{"compound": "Al2SeS2", "space_group": "Cc", "method": "rev-vdW-DF2", "remark": "doubtful: it includes the strain energy of another functional's geometry", "energy of mixing from Al2S3 and Al2Se3 in the Imm2 structure [meV/atom]": 5.833}
{"compound": "wolframite NiWO4", "method": "CAM-B3LYP", "remark": "not the ground state", "calculated widest gap near the Fermi level [eV]": 6.712, "calculated gap between filled and empty levels [eV]": 6.712, "largest spin moment on one atom [μB]": 1.761, "expt.": "band gap 2.97 eV (wolframite), ordered moment 2.25 μB (for Ni, by neutron diffraction, on a single crystal)"}
{"compound": "(110) RhNi4Al5 surface", "space_group": "P4/mmm", "system": "4.1 Å thick", "method": "r2SCAN", "mean distance to the nearest neighbour [Å]": 2.456, "distance between the film's outermost nuclei [Å]": 2.195, "shortest distance between two atoms [Å]": 2.440}
{"compound": "Ta2W2O11", "space_group": "R-3m", "system": "two-dimensional crystal, 2 layers thick", "method": "r²SCAN+D3(BJ)", "cleavage energy [J/m2]": 0.59}
{"compound": "Ag7Cu3", "space_group": "P4/mmm", "system": "(110) surface, 6.0 Å film", "method": "HSE06", "remark": "doubtful: it includes the strain energy of another functional's geometry", "surface energy [J/m2]": 0.94}
{"compound": "rock-salt SnSe", "space_group": "Fm-3m", "system": "Lu substituting for Sn, 1 in 16", "method": "r2SCAN", "remark": "doubtful", "substitution energy [eV]": -3.02}
{"compound": "(001) Ag6Al surface", "space_group": "C2/m", "system": "18.8 Å thick", "method": "PBEsol", "work function [eV]": 4.21}
{"compound": "In8Se3S", "space_group": "Cm", "method": "HSE06", "density of states within about 0.4 eV of the Fermi level [states/eV per atom]": 0.205, "energy of mixing from In2Se and In2S in the Cmcm structure [meV/atom]": 2.495}
{"compound": "Ba2LaAu", "space_group": "P4mm", "system": "(110) surface, 11.1 Å film", "method": "PBEsol", "surface energy [J/m2]": 0.49}
{"compound": "BaPd2GeAs", "space_group": "I4/mmm", "method": "r2SCAN", "formation energy [eV/atom]": -0.79}
{"compound": "U2RhSi3", "space_group": "P6/mmm", "system": "neutral C in an interstitial position (C_i), supercell of 36 atoms", "method": "PBEsol", "density of states within about 0.4 eV of the Fermi level [states/eV per atom]": 1.772, "spin polarisation near the Fermi level [%]": 47.79, "net spin moment of the cell [μB]": 20.64, "largest spin moment on one atom [μB]": 1.693}
{"compound": "delta-AuSn", "space_group": "P63/mmc", "system": "Y substituting for Au, 1 in 16", "method": "HSE06", "density of states within about 0.4 eV of the Fermi level [states/eV per atom]": 0.334}
{"compound": "Sn7Ge6Si3", "space_group": "P3m1", "system": "Sb at the Sn position (Sb_Sn) (site 5 of 7), 1-in-21 replacement", "method": "BEEF-vdW", "density of states within about 0.4 eV of the Fermi level [states/eV per atom]": 0.203}
{"compound": "(010) AgCoF4 surface", "space_group": "Cmmm", "system": "7.2 Å thick", "method": "PBEsol", "remark": "not the ground state", "surface energy [J/m2]": 0.16}
{"compound": "MgLa3Zn4", "space_group": "R-3m", "system": "(10-10) surface, 7.3 Å film", "method": "MS1", "remark": "doubtful: it includes the strain energy of another functional's geometry", "surface energy [J/m2]": 0.96}
{"compound": "Ag2CdSiS3Se", "space_group": "Cm", "method": "r2SCAN", "formation energy [eV/atom]": -0.54}